According to r2SCAN, a dilute Co dopant in eta-Hf<sub>3</sub>N<sub>2</sub> has an enthalpy of solution of Co of 1.64 eV, a solution energy of Co at the solubility limit of 2.47 eV and a change in crystal volume on incorporating a single cobalt impurity of 9.7 Å3.
According to r2SCAN, pyrite iridium dioxide has a crystallographic density D<sub>x</sub> of 12.78 g/cm^3, an E<sub>coh</sub> of 5.14 eV atom⁻¹ and an electronic density of states at the Fermi level N(E<sub>F</sub>) of 0.48 per eV per atom. As measured, IrO2 (P42/mnm) has a density of 11.7 g/cm³. As measured, IrO2 (tetragonal, P42/mnm) has a cohesive energy of 4.6736 eV per atom (0 K).
According to r2SCAN, CdBaO<sub>2</sub> in Pnma has a crystallographic density D<sub>x</sub> of 6.91 g/cm^3, a ΔE vs. competing phases of -22 meV atom⁻¹ and an E<sub>coh</sub> of 4.25 eV atom⁻¹.
At the r2SCAN level, strontium selenate in I4<sub>1</sub>/a shows a crystallographic density D<sub>x</sub> of 4.59 g/cm^3, a ΔE vs. competing phases of 9 meV atom⁻¹ and an E<sub>coh</sub> of 4.46 eV atom⁻¹. Experimentally, SrSeO4 (P21/c) has a density of 4.25 g/cm³.
According to r²SCAN+rVV10, Sb2TeSe2 in R3m has an energy barrier for interlayer sliding of 2.66 meV/Å² and an interlayer sliding barrier (at the harder gap if there are two) of 2.66 meV/Å².
At the HSE06 level, perovskite samarium scandate (remark: 4f levels left out) shows a theoretical band gap E<sub>g</sub> of 6.25 eV. Experiment gives SmScO3 (Pnma) an optical gap of 5.55 eV (from extrapolating the direct absorption edge, at an unstated temperature, by spectroscopic ellipsometry, on a film).
According to the study of a defect in HSE06 (with r²SCAN+rVV10's lattice and size correction), a Te<sub>Ge</sub> center in ordered CdGeAs<sub>1.5</sub>P<sub>0.5</sub> in C2 has a donor level below the CBM (HSE06) of 0.14 eV and a deepest defect energy level above the VBM or below the CBM, whichever is closer (DFT-HSE06) of 0.35 eV.
According to r²SCAN+rVV10, InY<sub>3</sub> in P6<sub>3</sub>/mmc has a net magnetization of 0.45 Bohr magnetons per atom.
According to r²SCAN+rVV10, In<sub>2</sub>Sr<sub>4</sub>N in I4<sub>1</sub>/amd has a bulk modulus B of 38 GPa.
At the r2SCAN level, MoSb<sub>2</sub>O<sub>6</sub> in P-1 shows a depth of the hole polaron level of 1.21 eV and a self-trapping energy for holes of 0.39 eV.
According to HSE06+D3, YAu<sub>3</sub>N<sub>20</sub>O<sub>56</sub> in P-1 has a theoretical band gap E<sub>g</sub> of 3.48 eV.
At the r2SCAN level, a (001)-oriented surface of Ga<sub>2</sub>Ca<sub>3</sub>Ge<sub>3</sub> in Pnma shows a surface energy γ of 0.83 J m⁻².
According to r2SCAN, Co<sub>4</sub>ThLa in Pmmm (remark: 78% if the elements aren't told apart) has a dominant facet family's share of the equilibrium crystal shape (ECS) area of 52 %.
According to r²SCAN+rVV10 with independent particles and G0W0's gap, thallium tetracyanoborate in I4<sub>1</sub>/a (gap: G0W0, wavelength: 589, thickness: 500) has a spread in the absorption edge across light polarizations of 0.09 eV, a linear absorption coefficient at a wavelength of 589 nm of 0.00 per μm, a theoretical maximum solar cell efficiency for a film 500 nm thick of 0.0 %, an ion-clamped dielectric constant within the independent-particle approximation (IPA) of 2.71 and a ν<sub>d</sub> of 55.5.
According to PBEsol, a (110)-oriented surface of Ir<sub>2</sub>Ce in Fd-3m has a surface energy γ of 2.14 J m⁻².
According to r2SCAN, Cu3GaSe4 in I-42m has a crystallographic density D<sub>x</sub> of 5.70 g/cm^3, a ΔE vs. competing phases of -1 meV atom⁻¹, an E<sub>coh</sub> of 3.48 eV atom⁻¹ and an electronic density of states at the Fermi level N(E<sub>F</sub>) of 0.71 per eV per atom.